Simulation summary

SnMoSe4 (space group P2/m) | r2SCAN (remark: doubtful: it includes the strain energy of another functional's geometry) | ΔEf -0.36 eV per atom
In8Ag3Ni (space group C2) | PBE (remark: doubtful: it includes the strain energy of another functional's geometry) | ΔEf 0.01 eV per atom
CrLiAsI (space group P3m1) | MACE-MPA-0 (machine-learned potential) | ΔEf -0.38 eV per atom
GePb4C5 (space group R3m) | r2SCAN+rVV10 (remark: doubtful: it includes the strain energy of another functional's geometry) | ΔEf 1.29 eV per atom
NbTaSb2O10 (space group Pm) | r2SCAN | ΔEf -2.22 eV per atom
CsPbBr2I (space group Pmmm) | LDA (remark: doubtful: it includes the strain energy of another functional's geometry) | ΔEf -1.37 eV per atom
Ge3Si7 (space group Imm2) | PET-OMAD-S (machine-learned potential) | ΔEf 0.01 eV per atom
SnZrSe4 (space group P-3m1) | PET-MAD-S 1.6 (machine-learned potential) (remark: doubtful: it includes the strain energy of another functional's geometry) | ΔEf -0.98 eV per atom
SnSi2O6 (space group C2) | SevenNet-l3i5+D3(BJ) (machine-learned potential) | ΔEf -2.33 eV per atom
BiWI (space group P-6m2) | LDA | ΔEf 0.49 eV per atom
CuIrLa2Sb4 (space group P-4m2) | PBEsol | ΔEf -0.70 eV per atom
Bi2SbS3 (space group P-3m1) | rSCAN (remark: doubtful: it includes the strain energy of another functional's geometry) | ΔEf -0.03 eV per atom
VNbCN (space group P-6m2) | r2SCAN | ΔEf -0.84 eV per atom
AlCuNi2 (space group P3m1) | PET-OMat-S (machine-learned potential) | ΔEf -0.34 eV per atom [experimental value: AlCuNi2 (alloy, Pm-3m): formation enthalpy -155.6 kJ/mol (high-temperature direct reaction calorimetry)]
MoRe3S4Te4 (space group R3m) | PBEsol | ΔEf -0.49 eV per atom
ordered PtGe0.5Si0.5 (space group P21/m) | PBE (remark: doubtful: it includes the strain energy of another functional's geometry) | ΔEf -0.56 eV per atom
NbPtTe4 (space group P2/m) | PBE (remark: doubtful: it includes the strain energy of another functional's geometry) | ΔEf -0.19 eV per atom
SnGe (space group P63mc) | r2SCAN (remark: doubtful: it includes the strain energy of another functional's geometry) | ΔEf 0.05 eV per atom
Sn5MgAs4 (space group P-42m) | rSCAN (remark: doubtful: it includes the strain energy of another functional's geometry) | ΔEf 0.14 eV per atom
rhombohedral AlBiO3 | LDA (remark: doubtful: it includes the strain energy of another functional's geometry) | ΔEf -2.51 eV per atom
ZrSi2C3 (space group P3m1) | LDA | ΔEf -0.03 eV per atom
Zn2GeGa5 (space group P3m1) | r2SCAN | ΔEf 0.11 eV per atom
ordered GaAs0.5Sb0.5 (space group Pmm2) | SevenNet-0+D3(BJ) (machine-learned potential) | ΔEf -0.18 eV per atom
PbTiBa2O6 (space group P4/mmm) | BLYP | ΔEf -2.51 eV per atom
InSbS3 (space group C2/m) | r2SCAN+rVV10 (remark: doubtful: it includes the strain energy of another functional's geometry) | ΔEf -0.53 eV per atom
GaBPSb (space group P3m1) | LDA | ΔEf -0.02 eV per atom
InSe (space group F-43m) | vdW-DF-cx | ΔEf -0.25 eV per atom [experimental value: InSe (phase not stated): formation enthalpy -118 kJ/mol (298.15 K)]
AlIn2P3 (space group P3m1) | r2SCAN | ΔEf -0.47 eV per atom
Co2CaAs2 (space group I4/mmm) | PBEsol | ΔEf -0.61 eV per atom
Co5N8 (space group F-43m) | optB88-vdW (remark: doubtful: it includes the strain energy of another functional's geometry) | ΔEf 0.54 eV per atom
AlHfN (space group Pmn21) | PBE (remark: doubtful: it includes the strain energy of another functional's geometry) | ΔEf -0.70 eV per atom
RuCo (space group Pmm2) | PBEsol | ΔEf 0.14 eV per atom